DFT results

Experimentally, RbI (Fm-3m) has a shear modulus of 5.03 GPa, a Young's modulus of 13.04 GPa (NaCl structure, polycrystal, 298 K, Voigt-Reuss-Hill average of single-crystal constants, from single-crystal elastic constants), a Poisson's ratio of 0.304 (NaCl structure, polycrystal, 298 K, Voigt-Reuss-Hill average of single-crystal constants, from single-crystal elastic constants), a C11 of 25.85 GPa (rock salt, single crystal) and a C12 of 3.6 GPa.
Task: estimate the r2SCAN+rVV10 result for rock-salt rubidium iodide.
Answer: isotropic shear modulus 5.94 GPa, isotropic Young's modulus 15.4 GPa, isotropic Poisson's ratio 0.297, elastic constant C11 33.2 GPa, elastic constant C12 2.4 GPa and elastic constant C13 2.4 GPa

Q: What does r2SCAN+rVV10 give for CeAl2 (space group Fd-3m)?
A: The cohesive energy is 4.44 eV per atom.

Experimentally, PtPb (P63/mmc) has a = 4.258, c = 5.467 Å (anti-NiAs type, 298 K).
Task: estimate the RPBE result for NiAs-type PtPb.
Answer: lattice constant a 4.434 Å and lattice constant c 5.594 Å

Q: What does vdW-DF2 give for CuCd(SeO3)2 (space group P21/c, no. 14)?
A: The spin moment of Cu is 0.59 μB.

Experimentally, VPt3 (phase not stated) has an ordered moment of 1 μB (for V, 1.7 K, atomically ordered).
Q: What does vdW-DF2 give for D022 VPt3?
A: The spin moment of V is 1.16 μB and the spin moment of Pt is 0.07 μB.

In the lab, AgCd2GaS4 (Pmn21) shows a band gap of 2.28 eV (single crystal, 297 K, optical absorption edge).
Task: estimate the r2SCANh result for wurtz-stannite AgCd2GaS4.
Answer: calculated least direct gap 2.24 eV

Task: estimate the rev-vdW-DF2 result for Be3Mn4Si3O12S (space group P-43n) (remark: in its own antiferromagnetic order).
Answer: magnetic moment 0.00 μB/atom

Q: What does HSE06+D3 give for baghdadite (Ca3ZrSi2O9)?
A: The electronic permittivity is 3.00.

In the lab, CsYZnSe3 (Cmcm) shows an optical gap of 2.29 eV (orthorhombic, (001) face).
Q: What does r2SCANh give for CsYZnSe3 (space group Cmcm, no. 63)?
A: The calculated least direct gap is 3.23 eV.

Experimentally, SrZrO3 (Pnma) has a = 4.101 Å (perovskite, on the paper's own axes).
Q: What does vdW-DF-cx give for SrZrO3 (space group Pnma)?
A: The lattice constant a is 5.824 Å, the lattice constant b is 8.184 Å and the lattice constant c is 5.776 Å.

In the lab, LaFeO3 (Pnma) shows a volume of 12.10 Å³/atom (50 K, diffraction).
Task: estimate the PBE0 result for orthorhombic lanthanum ferrite (space group Pnma, no. 62).
Answer: volume 12.1 Å³/atom

In experiments on MoN (phase not stated), the formation enthalpy is -70 kJ/mol.
Q: What does revPBE give for δ-molybdenum mononitride (space group P63mc, no. 186)?
A: The formation energy is -0.25 eV/atom.

Q: What does LDA give for chalcopyrite AgAlS2 (space group I-42d)?
A: The formation energy is -0.79 eV/atom.

Measurements on SrSO4 (Pnma) find a refractive index of 1.622 (celestine) and a size of the birefringence of 0.009 (celestine, at 589 nm, gamma minus alpha).
Task: estimate the GGA-PBEsol result for celestine (strontium sulfate) (space group Pnma, no. 62) (on the r2SCAN structure) (remark: on the structure from r²SCAN, of the electrons alone, at long wavelengths).
Answer: refractive index 1.68 and birefringence 0.0125

In experiments on Cr2SiO4 (Fddd), the volume is 10.89 Å³/atom (diffraction).
Task: estimate the r2SCAN+D4 result for Cr2SiO4 (space group Fddd).
Answer: volume 10.7 Å³/atom

Q: What does OFR2 give for spinel cadmium chromium selenide?
A: The formation energy is -0.69 eV/atom.

Experiment gives KVO3 (Pbcm) a = 5.176, b = 10.794, c = 5.68 Å (diffraction, on the paper's own axes).
Task: estimate the BLYP result for potassium metavanadate (space group Pbcm, no. 57).
Answer: lattice constant a 5.474 Å, lattice constant b 11.070 Å and lattice constant c 5.796 Å

Task: estimate the PBEsol+U result for Pb4FeSb6S14 (space group P21/c, no. 14) (on the r2SCAN+rVV10 structure) (remark: on the structure from r²SCAN+rVV10, of the electrons alone, at long wavelengths).
Answer: refractive index 3.58 and birefringence 0.446

As measured, PbTiO3 (P4mm) has a volume of 12.67 Å³/atom (158 K, diffraction).
Q: What does r²SCAN give for tetragonal PbTiO3 (space group P4mm)?
A: The volume is 13.2 Å³/atom.

Q: What does rev-vdW-DF2 give for CaMn2O4 (space group Pbcm, no. 57) (remark: in its own antiferromagnetic order)?
A: The magnetic moment is 0.00 μB/atom.

Measurements on CsPbCl3 (Pm-3m) find a volume of 35.22 Å³/atom (diffraction).
Task: estimate the rev-vdW-DF2 result for alpha-cesium lead chloride.
Answer: volume 36.2 Å³/atom

When Fe3Sn2 (R-3m) is measured, the net moment is 1.18 μB/atom (roughly, at 5 K).
Q: What does rev-vdW-DF2 give for kagome Fe3Sn2 (space group R-3m, no. 166)?
A: The magnetic moment is 1.22 μB/atom.

In the lab, CsGeB3O7 (Pna21) shows a = 9.542, b = 9.823, c = 7.009 Å (293 K, diffraction, on the paper's own axes).
Task: estimate the LDA result for CsGeB3O7 (space group Pna21, no. 33).
Answer: lattice constant a 9.413 Å, lattice constant b 9.487 Å and lattice constant c 6.955 Å

Q: What does PBEsol, harmonic, on the crystal relaxed again in that give for orthorhombic cesium sulfate?
A: The highest phonon at Γ with LO-TO splitting is 1128 cm⁻¹.